1. alpha-GeSe [Pnma], sheet, 1 layer thick: GLLB-SC calculated energy gap 1.84 eV; vs measured: GeSe (Pnma): band gap 1.26 eV (nanostructure, 4 layers, diffuse reflectance)
2. Ge2SeTe [Pmc21], sheet, 2 layers: r²SCAN+rVV10 (remark: doubtful: the cells may differ in a second way, such as a distortion that only some of them made, so their differences needn't come from the stated change) calculated energy gap 0.66 eV
3. ScGe2SbS5 [P3m1]: DFT-LDA calculated energy gap 0.78 eV
4. TiTaSi4 [F222], (110) surface, 8.2 Å film: DFT (PBE) calculated energy gap 0.00 eV
5. intermetallic NiPt [P-6m2]: vdW-DF-cx calculated energy gap 0.00 eV; vs measured: Pt0.5Ni0.5 (alloy, disordered fcc, Fm-3m): band gap 0 eV (a metal, no gap)
6. argutite (GeO2), (0 0 1) facet, 5.8 Å thick: DFT (PBEsol) calculated energy gap 2.34 eV; vs measured: bulk GeO2 (rutile, P42/mnm): band gap 4.68 eV (10 K, optical absorption)
7. Ga5P4As [Cm]: DFT-LDA calculated energy gap 1.09 eV; vs measured: Ga5P4As (alloy, F-43m): band gap 2.2 eV (300 K)
8. 3R-GaSe, sheet, thickness of 4 layers: HSE06@PBE calculated energy gap 1.77 eV; vs measured: GaSe (R3m): band gap 3.5 eV (film, doped, 1 layer, 77 K, Scanning tunnelling spectroscopy)
9. trigonal Te(0001) surface, 13.9 Å thick: HSE06 hybrid DFT calculated energy gap 0.00 eV; vs measured: bulk Te (P3221): band gap 0.33 eV
10. barium calcium ruthenium oxide (BaCaRuO4) [I4mm]: r2SCAN meta-GGA calculated energy gap 0.00 eV
11. Y2CSe(11-20) surface [R-3m], 5.6 Å thick: DFT (PBEsol) calculated energy gap 0.00 eV
12. yttrium scandium nitride (YScN2) [P4/mmm]: DFT (PBE) (remark: doubtful: the gap is so narrow that the bands may be crossed or inverted) calculated energy gap 0.07 eV
13. WGeSi [I4mm], (100) surface, 6.6 Å film: DFT (PBE) calculated energy gap 0.00 eV
14. intermetallic CuAl4(1 1 0) surface [Immm], 9.0 Å thick: rSCAN calculated energy gap 0.00 eV
15. indium gallium sulfide (In3GaS4), sheet: RPBE calculated energy gap 2.06 eV
16. CoB4 [Pnnm], (010) surface, 10.6 Å film: revPBE calculated energy gap 0.00 eV
17. SnSi2Ge3(1 0 0) surface [I-4m2], H-capped slab of thickness 8.1 Å: HSE06@PBE calculated energy gap 1.47 eV
18. AgAsO3 [C2/c]: HSE06@PBE calculated energy gap 2.24 eV
19. indium gallium aluminum antimonide (InGa2Al2Sb5) [R3m]: r2SCAN meta-GGA calculated energy gap 0.19 eV
20. PbGeO4 [Cmmm]: r2SCAN meta-GGA calculated energy gap 0.00 eV
21. aluminum niobium oxide (AlNbO4) [Cmc21]: DFT (PBE) calculated energy gap 3.17 eV
22. t-HfO2(1 0 0) surface, 3.6 Å thick: WC calculated energy gap 3.81 eV; vs measured: HfO2 (phase not stated): band gap 5.6 eV (approximate, gate dielectric)
23. hcp Y [P63/mmc], (10-10) surface, 9.3 Å film: r2SCAN meta-GGA calculated energy gap 0.00 eV; vs measured: bulk Y (α, P63/mmc): band gap 0 eV (a metal, no gap)
24. palladosilicide (Pd2Si), (10-10) facet, 22.6 Å thick: DFT (PBE) calculated energy gap 0.00 eV; vs measured: bulk Pd2Si (P-62m): band gap 0 eV (a metal, no gap)